Formula  Space group  Case  Functional  Theoretical E_g^dir [eV]  lab value
YScInN3  P2/m, No. 10  -  HSE  2.351  -
CaAgRhH6  F-43m, No. 216  -  HSE  4.646  -
trilithium tantalate (Li3TaO4)  C2/m, No. 12  biaxially strained by +2% in the (001) plane, cell otherwise fixed  mBJ  4.192  unstrained Li3TaO4 (alloy, Fm-3m): smallest direct gap = 4.95 eV (diffuse reflectance)
Sn5SSe2Te2  R3m, No. 160  -  PBE0  0.753  -
KInTe2  I-4m2, No. 119  -  WC  0.670  -
K3RbI4  Cmmm  -  HSE  4.995  -
hexagonal diamond Si  P63/mmc  +1.5% biaxial strain in the (0001) plane  SCC-DFTB (tight binding)  1.067  unstrained Si (Fd-3m): smallest direct gap = 3.5 eV (single crystal, approximate)
sodium metaborate (NaBO2)  C2/c, No. 15  -  r²SCAN+D3(BJ)  5.986  -